Simulation summary

## AgAl (space group P-6m2)
DFT-PBEsol results
remark: without LO-TO splitting
ω_max(Γ): 266 cm-1

## B2 ZnY
DFT-PBEsol results
remark: without LO-TO splitting
ω_max(Γ): 148 cm-1

## zinc blende InP, -2% uniaxial strain along [111]
GFN1-xTB (tight binding) results
remark: without LO-TO splitting
ω_max(Γ): 341 cm-1
lab value: unstrained InP (zinc blende (B3), F-43m): highest zone-centre phonon 306.9 cm⁻¹ (confocal micro-Raman)

## gamma-TiAl, at 10 GPa
DFT (LDA) results
remark: without LO-TO splitting
ω_max(Γ): 362 cm-1

## YPS₄ (space group I4̄, No. 82), on the lattice of InPS4
PET-MAD-S 1.6 (machine-learned potential) results
remark: without LO-TO splitting
ω_max(Γ): 556 cm-1

## NiCu2Al (space group P2/m)
DFT-PBEsol results
remark: without LO-TO splitting
ω_max(Γ): 334 cm-1

## K₂S (space group Fm3̄m, No. 225)
DFT-PBEsol results
remark: without LO-TO splitting
ω_max(Γ): 168 cm-1

## TaW₂ (space group I4/mmm, No. 139)
PET-OMAD-S (machine-learned potential) results
remark: without LO-TO splitting
ω_max(Γ): 197 cm-1